First-principles data

PdGa in P2_13, #198 by r2SCAN meta-GGA -> lattice constant a 4.904 Å [measured: a = 4.896 Å (cubic P2_13, single crystal, single-crystal X-ray diffraction)]
polar orthorhombic (Pca21) Hf0.5Zr0.5O2 with W on 12.5% of the cation sites and compensating vacancies on 6.25% of the cation sites, stress-free, one quasi-random Zr14Hf12W4O64 cell by r²SCAN+rVV10 (remark: not checked against measurements; the polar phase is strongly distorted) -> lattice constant a 5.409 Å, lattice constant b 4.986 Å, lattice constant c 5.093 Å
zinc blende Al0.67Sc0.33N with Ca on 12.5% of the cation sites and compensating vacancies on 4.17% of the N sites, stress-free, one quasi-random Al26Sc16Ca6N46 cell by DFT (PBEsol) (remark: not checked against measurements) -> lattice constant a 4.633 Å
Zr-substituted perovskite SrTiO3 (1 Zr on Ti sites per 4 formula units), P4 phase in a (001) film epitaxially constrained to the LaNiO3 lattice, referred to pseudocubic axes a ≤ b by DFT (PBEsol) (remark: not checked against measurements; for one orientation of the dopants) -> lattice constant a 3.796 Å, lattice constant b 3.796 Å, lattice constant c 4.112 Å, volume per formula unit 59.25 Å³, mean bond angle at the anions that join octahedra 164.5 degrees
Ba-substituted polar orthorhombic ZrO2 with Ba on 3.12% of cation sites and 1.56% of the O sites vacant to compensate it, (001) film, biaxial strain ε = +2%, one quasi-random cation arrangement in a Zr31BaO63 cell by DFT-LDA (remark: not checked against measurements) -> lattice constant a 5.337 Å, lattice constant b 5.117 Å, lattice constant c 4.991 Å
Ca-substituted polar orthorhombic Hf0.5Zr0.5O2 with Ca on 3.12% of cation sites and 1.56% of the O sites vacant to compensate it, (111) film, biaxial strain ε = 0%, one quasi-random cation arrangement in a Zr16Hf15CaO63 cell by DFT (PBEsol) (remark: not checked against measurements) -> lattice constant a 5.243 Å, lattice constant b 5.044 Å, lattice constant c 5.076 Å
TlCu4S3 in P4/mmm, #123 by r2SCAN meta-GGA -> lattice constant a 3.854 Å, lattice constant c 9.424 Å [measured: a = 3.894 Å (300 K, powder X-ray diffraction)]
anatase TiO2 with 2 Sc for Ti and 2 interstitial Li in 8 formula units, lowest arrangement found, stress-free, space group P-1, the ideal anatase cell's axes a ≤ b by r²SCAN+rVV10 (remark: not checked against measurements; functionals give different space groups) -> lattice constant a 3.882 Å, lattice constant b 3.909 Å, lattice constant c 9.493 Å, volume per formula unit 36.01 Å³, largest deviation of a cell angle from 90° 0.6 degrees
polar orthorhombic (Pca21) Hf0.5Zr0.5O2 with Y on 3.12% of the cation sites, Sc on 3.12% of the cation sites and compensating vacancies on 1.56% of the O sites, stress-free, one quasi-random Hf15Zr15YScO63 cell by HSE06 hybrid DFT (remark: not checked against measurements) -> lattice constant a 5.257 Å, lattice constant b 5.056 Å, lattice constant c 5.092 Å
layered hexagonal phase of AlN with a gadolinium cation fraction of 33.3%, constrained to stay flat, epitaxially strained to the (0001) plane of the wurtzite phase at -2% biaxial strain, single Al32Gd16N48 SQS by r²SCAN+rVV10 (remark: not checked against measurements) -> lattice constant a 3.283 Å, lattice constant c 5.402 Å
Zn0.67Mg0.33O in the NaCl (B1) structure with 2.08% titanium on the metal sites and compensating metal vacancies on 2.08% of them, fully relaxed Zn30Mg16TiO48 supercell, one special quasi-random structure by r2SCAN meta-GGA (remark: not checked against measurements) -> lattice constant a 4.246 Å
wurtzite AlN doped with 16.7% La on the cation sites, fully relaxed Al40La8N48 supercell, one special quasi-random structure by DFT (PBEsol) (remark: not checked against measurements) -> lattice constant a 3.251 Å, lattice constant c 5.186 Å
perovskite superlattice with SrTiO3 and LaScO3 layered parallel to the (110) plane, layer thicknesses of 1 and 1 cation planes, no external stress, P21 phase, pseudocubic a ≤ b by DFT-LDA (remark: not checked against measurements) -> lattice constant a 3.928 Å, lattice constant b 3.932 Å, lattice constant c 3.921 Å, volume per formula unit 60.55 Å³, mean bond angle at the anions that join octahedra 156.9 degrees, largest deviation of a cell angle from 90° 0.7 degrees
NaCl-type AlN with Sc substituting 37.5% of the cations, fully relaxed Al30Sc18N48 supercell, one special quasi-random structure by DFT (PBEsol) -> lattice constant a 4.230 Å
Be and Sn co-doped wurtzite AlN (8.33% and 8.33% of cation sites, respectively), fully relaxed Al40Be4Sn4N48 supercell, one special quasi-random structure by HSE06 hybrid DFT (remark: not checked against measurements) -> lattice constant a 3.119 Å, lattice constant c 4.984 Å
polar orthorhombic (Pca21) Hf0.5Zr0.5O2 with Yb on 6.25% of the cation sites and compensating vacancies on 1.56% of the O sites, stress-free, one quasi-random Hf15Zr15Yb2O63 cell by DFT (PBEsol) (remark: not checked against measurements) -> lattice constant a 5.249 Å, lattice constant b 5.046 Å, lattice constant c 5.080 Å